First-principles data

Experiment gives unstrained BaNb2O6 (C2221) a band gap of 3.77 eV (powder, diffuse reflectance). Calculations on barium metaniobate (BaNb₂O₆) (space group C2/m) (lattice fixed to that of SrNb₂O₆) with RS-DDH yield a calculated smallest direct gap of 5.661 eV.

With B3LYP, we obtain for carbon diselenide (CSe₂) (space group R3̄c) a calculated smallest direct gap of 3.481 eV.

With r2SCAN, we obtain for ordered BaS₀.₅Se₀.₅ (space group R3̄m) (uniaxially strained by -0.8% along [0001]) a calculated smallest direct gap of 2.615 eV.

In experiments on unstrained MoTe2 (P63/mmc), the smallest direct gap is 1.03 eV (room-temperature photoluminescence). Calculations on 2H-molybdenum ditelluride (+2% isotropic strain within the (0001) plane) with DD-PBE0 yield a calculated smallest direct gap of 1.085 eV.